Computed values

monoclinic CdSbTe3Tl in Cc / r2SCAN with spin-orbit coupling / valence-band-edge spin splitting calculated with r²SCAN: 39 meV / conduction-band-edge spin splitting calculated with r²SCAN: 40 meV / r2SCAN Rashba coefficient αR at the CBM: 0.50 eV Å / uniaxial spin fraction at the CB edge (r2SCAN): 88 % / overall single-axis fraction of the CBM spin texture (r2SCAN): 54 %
tetragonal GdMgPb in I4/mmm / r2SCAN / largest atomic magnetic moment: 7.22 μB / saturation magnetization: 0.00 T / magnitude of the spin polarization at the Fermi level: 0.0 % / energy change from FM to the most stable non-FM ordering: -24.7 meV per magnetic atom
orthorhombic BrClMn in Pna21 / r2SCAN+U / largest atomic magnetic moment: 4.48 μB / saturation magnetization: 0.00 T / energy change from FM to the most stable non-FM ordering: -27 meV per magnetic atom
trigonal Gd6O7Se2 in P-3m1 / PBE / largest atomic magnetic moment: 6.79 μB / saturation magnetization: 0.00 T / energy change from FM to the most stable non-FM ordering: -8 meV per magnetic atom
hexagonal IrMnSi in P-62m / r2SCAN / magnetic moment: 1.32 μ_B/atom
cubic AuCo3N in Pm-3m / r2SCAN / ρ: 11.51 g/cm3 / decomposition energy ΔEd (compound minus competing phases): 23 meV per atom / cohesive energy: 4.46 eV atom⁻¹ / DOS at the Fermi level: 0.36 per eV per atom
tetragonal Ga5IrMn2Ni2 in P4/mmm / r2SCAN / average volume per atom: 13.2 Å^3/atom
tetragonal potassium tetrafluorobromate(III) (KBrF4) in I4/mcm / r2SCAN+rVV10 / ρ: 3.18 g/cm3 / decomposition energy ΔEd (compound minus competing phases): -73 meV per atom / cohesive energy: 2.77 eV atom⁻¹
cubic perovskite BRh3Y / r2SCAN / average volume per atom: 14.6 Å^3/atom; vs measured: volume = 14.44 Å³/atom (diffraction)
rhombohedral B2LiO6U in R-3 / r2SCAN / calculated direct gap Eg^dir: 1.46 eV
rhombohedral Be7Mn6 in R-3m / r2SCAN / formation energy from the elements: -0.14 eV atom⁻¹
tetragonal GePbTe4Tl2 in I-42m / HSE06 / calculated direct gap Eg^dir: 0.72 eV
orthorhombic AlNbPt in Pnma / r2SCAN / magnetic moment: 0.00 μ_B/atom
tetragonal As2Co2Th in P4/nmm / r2SCAN (remark: the magnetic order is undecided) / largest atomic magnetic moment: 1.02 μB / saturation magnetization: 0.00 T / magnitude of the spin polarization at the Fermi level: 0.0 % / energy change from FM to the most stable non-FM ordering: -1 meV per magnetic atom
tetragonal Be2CdTe4Zn in I-42m / HSE06 / calculated band gap: 2.45 eV
monoclinic Br2ClCrCs in Cc, transition: Néel / r2SCAN+rVV10 fit to orders, Monte Carlo / Néel temperature TN from a fit to the energies of magnetic orderings: 233 K
monoclinic CoCsO2 in C2/c, transition: Néel / r2SCAN linear response / Curie-Weiss temperature from linear response: -626 K / width of the magnon spectrum calculated by linear response: 124 meV / magnon velocity from linear response: 44.3 km/s
tetragonal GaGeLaNi2 in I4mm / r2SCAN / ρ: 7.56 g/cm3 / cohesive energy: 4.62 eV atom⁻¹ / DOS at the Fermi level: 0.874 per eV per atom
trigonal SnTe2Tl2 in P-3m1 / r2SCAN+rVV10 / bulk modulus: 26 GPa
cubic FeLa2N6Re in Fm-3m / r2SCAN / magnetic moment: 0.31 μ_B/atom
Sr2MgMn2P2O2 in I4/mmm / r2SCAN / formation energy from the elements: -1.88 eV atom⁻¹
trigonal Al3Cl in P3m1 / r2SCAN+rVV10 / ρ: 2.48 g/cm3 / cohesive energy: 3.18 eV atom⁻¹ / DOS at the Fermi level: 0.37 per eV per atom
CaTe in P63/mmc / PBE / ρ: 4.21 g/cm3 / decomposition energy ΔEd (compound minus competing phases): 34 meV per atom / cohesive energy: 3.78 eV atom⁻¹; vs measured: CaTe (B1, Fm-3m): density = 4.33 g/cm³; CaTe (Fm-3m): cohesive energy = 662 kJ/mol (heats of formation)
orthorhombic Ba2Lu2S5 in Cmc21 / r2SCAN+rVV10 / formation energy from the elements: -2.38 eV atom⁻¹